DFT results

Compound	Symmetry	Case	Theory	Remark	Result	experiment
Bi$_4$InAu$_3$	P$\bar{3}$m1	-	GGA-PBE	-	calculated energy band gap 0.00 eV	-
YSiGeNbS$_8$	I$\bar{4}$m2	-	MACE-MPA-0 (machine-learned potential)	-	V/N 22.5 Å^3/atom	-
MoVO$_5$	I4mm	-	vdW-DF-C09	-	calculated energy band gap 0.00 eV	MoVO5 (P4/n): optical gap = 0.9 eV (direct allowed plot, lower of two edges, photoacoustic spectroscopy)
AlIn$_5$PSb$_5$	Cm	+2% [100] uniaxial strain, lateral dimensions fixed	LDA	-	average distance from each atom to its closest neighbor 2.684 Å; minimum first-shell coordination distance d$_{min}$ of P 2.573 Å; maximum first-shell bond length around phosphorus 2.639 Å	-
L10 FePt	P4/mmm	-1.6% biaxial strain in the (001) plane	SevenNet-0 (machine-learned potential)	without LO-TO splitting	ω$_{max}$(Γ) 136 cm-1	-
GaInAs$_2$	P3m1	-	PBEsol+D3(BJ)	without LO-TO splitting	ω$_{max}$(Γ) 257 cm-1	-
cubic perovskite TiLaO$_3$	-	-	GGA-PBEsol	-	density of states within about 0.2 eV of the Fermi energy 0.392 states/eV per atom	-
PbTaSe$_2$	P$\bar{6}$m2	at a pressure of 1 GPa	GGA-PBEsol	-	V/N 23.4 Å^3/atom	PbTaSe2 (P-6m2) at ambient pressure: volume = 23.96 Å³/atom (diffraction)
PtPdSnSi	Pmc21	-	GGA-PBEsol	-	unit-cell edge length a 3.705 Å; lattice parameter b 6.424 Å; c 5.768 Å; density 10.84 g/cm3; average distance from each atom to its closest neighbor 2.458 Å; minimum first-shell coordination distance d$_{min}$ of Pt 2.473 Å	-
TaMn2	P63/mmc	+1.6% biaxial strain in the (0001) plane	GGA-PBEsol	-	density of states within about 0.4 eV of the Fermi energy 1.454 states/eV per atom; strain energy 8.819 meV/atom; average in-plane stress (σ$_{xx}$ + σ$_{yy}$)/2 (tensile > 0) 7.031 GPa	-
AlInSb$_2$	P3m1	-	GGA-PBE	-	elastic stiffness coefficient c$_{33}$ 88.33 GPa; elastic stiffness coefficient c$_{44}$ 18.92 GPa; Voigt-Reuss-Hill Poisson ratio ν$_{VRH}$ 0.268; empirically estimated Vickers hardness 3.485 GPa; polycrystalline longitudinal elastic wave velocity v$_l$ 3.887 km s⁻¹; shear sound speed (polycrystalline) 2.189 km s⁻¹	-
TiSiO$_4$	F$\bar{4}$3m	using the SnSiO$_4$ cell parameters	PBE+U	-	bulk modulus 78 GPa	-
K2Fe2Nb4O13	C2/m	-	PBE+U	-	V/N 14.8 Å^3/atom	-
rock-salt YAs	-	-	GGA-PBEsol	-	density of states within about 0.2 eV of the Fermi energy 0.117 states/eV per atom	-
chalcopyrite MgSiAs$_2$	-	-	r²SCAN	-	θ$_D$^el 348.5 K	-
Ti$_3$HfO$_8$	Cm	biaxially strained by -0.75% in the (001) plane	GFN1-xTB (tight binding)	-	strain energy 1.010 meV/atom; average in-plane stress (σ$_{xx}$ + σ$_{yy}$)/2 (tensile > 0) -1.981 GPa	-